CuInSnS4 thiospinel (Imma, #74), As-on-S substitution (As_S) (next to 1 Cu, 2 In and 1 Sn), 1 out of 16 by MS-PBEl => theoretical widest gap near the Fermi level 0.322 eV, theoretical gap between filled and empty levels 0.000 eV; vs experimental value: undoped CuInSnS4 (alloy, Fd-3m): band gap = 1.52 eV (UV-vis-NIR spectroscopy)
rhombohedral SrAgBi (R-3m, #166), (11-20) face, slab thickness = 5.0 Å by DFT-r2SCAN => density of states within about 0.2 eV of the Fermi level 0.092 states/eV per atom
monoclinic MnCo4Ni8 (C2/m, #12) by PET-OMat-S (machine-learned potential) => shear modulus (Hill average) 88.41 GPa, Young's modulus (Hill average) 226.2 GPa, Poisson's ratio (Hill average) 0.279, longitudinal speed of sound in a polycrystal 5.703 km/s, transverse speed of sound in a polycrystal 3.156 km/s, elastic Debye temperature 471.5 K
Ta2GaC MAX phase, Sn-on-Ga substitution (Sn_Ga), 1 out of 8 by mBEEF => density of states within about 0.4 eV of the Fermi level 0.364 states/eV per atom
Ca2LaIr (Pnma), (010) surface, 9.6 Å film by DFT-r2SCAN => mean distance to the nearest neighbour 2.859 Å, distance between the film's outermost nuclei 8.121 Å, shortest distance between two atoms 2.706 Å
tetragonal MgZn4Se5 (I-4, #82), (100) face, slab thickness = 18.0 Å by DFT (LDA) => ionization energy 5.75 eV
tetragonal CaPd4Bi2 (P4_2/mnm, #136) by DFT-HSE06 (remark: doubtful: it includes the strain energy of another functional's geometry) => formation energy -0.59 eV/atom
HfTiV2O8, (100) thin film, film thickness ~10 Å, plane indexed on the ordered lattice, Se replacing the outermost O atoms by HISS => largest spin moment on one atom 1.571 μB
orthorhombic RhPtGe2 (Pmn2_1, #31), (100) face, slab thickness = 9.1 Å by PET-OMat-S (machine-learned potential) => surface energy 1.28 J/m2
tetragonal HfCu2 (I4/mmm, #139), (110) face, slab thickness = 9.2 Å by PET-OMat-S (machine-learned potential) => surface energy 1.50 J/m2
cubic HfIr2Zn (Fm-3m, #225), neutral vacancy on the Ir sublattice (V_Ir), 32-atom supercell, referenced to the pure elements by DFT-PBEsol => formation energy 1.75 eV
tetragonal MgGeN2 (I-42d, #122) by rMS-RPBEl => hole mass (harmonic mean over directions) 0.567 m_e
tetragonal MgCuIn4 (I4/mcm, #140) by SCAN+rVV10 => density of states within about 0.4 eV of the Fermi level 0.276 states/eV per atom
tetragonal KAg2SbSe4 (I-42m, #121), neutral vacancy on the Se sublattice (V_Se), calculated in a cell of 32 atoms by DFT-PBEsol => theoretical widest gap near the Fermi level 0.637 eV, theoretical gap between filled and empty levels 0.195 eV
InGaPSb (P3m1), Te substituting for Sb, 1 in 9 by vdW-DF3-opt1 (remark: doubtful: it includes the strain energy of another functional's geometry) => substitution energy 0.04 eV
trigonal TiMn2O6 (P-31m, #162) by DFT-PBEsol (remark: not the ground state; without LO-TO splitting) => highest zone-center phonon frequency 747 cm-1
tetragonal MgTaIr2 (P4/mmm, #123) by vdW-DF3-opt1 => theoretical band gap 0.00 eV
orthorhombic AgGaS2 (Pmn2_1, #31), (100) face, slab thickness = 7.8 Å by SevenNet-0 (machine-learned potential) => surface energy 0.15 J/m2
triclinic In4Hf3O12 (P1, #1) by DSH => median energy of the optical transitions 11.21 eV
NiAs-type BaO, Lu-on-Ba substitution (Lu_Ba), doped with 6.25% lutetium by DFT-r2SCAN => lattice constant a 3.764 Å, lattice constant c 6.538 Å, mean distance from the doped site to its 6 nearest neighbours 2.333 Å, change in volume per atom -2.405 %
α-LaS2 (P2_1/c, #14) by DFT-HSE06 => theoretical band gap 1.33 eV
tetragonal Hf3Pd12Ag (P4/mmm, #123), neutral vacancy on the Pd sublattice (V_Pd) (site 2 of 5), calculated in a cell of 32 atoms by DFT-r2SCAN => density of states within about 0.4 eV of the Fermi level 0.376 states/eV per atom
AlB2-type TiB2 (P6/mmm, #191), Ge-on-Ti substitution (Ge_Ti), 1 out of 8 by r²SCAN+rVV10 => density of states within about 0.4 eV of the Fermi level 0.216 states/eV per atom
monoclinic Ta2TiNb3Pt2 (C2, #5) by MACE-MPA-0 (machine-learned potential) => volume 17.1 Å³/atom
monoclinic BiSb2GaTe6 (Cm, #8), freestanding sheet, 1-layer-thick film by rVV10 => formation energy -0.06 eV/atom
orthorhombic BaAuIn2Ge (Fmm2, #42) by DFT-r2SCAN => density of states within about 0.4 eV of the Fermi level 0.324 states/eV per atom
monoclinic Y3Sc3P2As3Sb (Cm, #8) by WC (remark: doubtful: it includes the strain energy of another functional's geometry) => formation energy -1.46 eV/atom
TiNb2V (F-43m) by BEEF-vdW (remark: doubtful: it includes the strain energy of another functional's geometry) => formation energy 0.08 eV/atom
trigonal Rb2NaIrBr6 (P-3m1, #164) by DFT-r2SCAN => mean electron effective mass 1.01 m_e
orthorhombic Sr2Ag (Pnma, #62), (100) face, slab thickness = 8.8 Å by r²SCAN+SOC => density of states within about 0.2 eV of the Fermi level 0.777 states/eV per atom
orthorhombic CaMg5Ag2 (Immm, #71), (010) face, slab thickness = 13.0 Å by optB88-vdW => density of states within about 0.2 eV of the Fermi level 0.526 states/eV per atom
tetragonal Cs2In3 (I4/mmm, #139) by DFT-PBEsol => volume 39.1 Å³/atom; vs experimental value: Cs2In3 (I-4m2): volume = 39.42 Å³/atom (diffraction)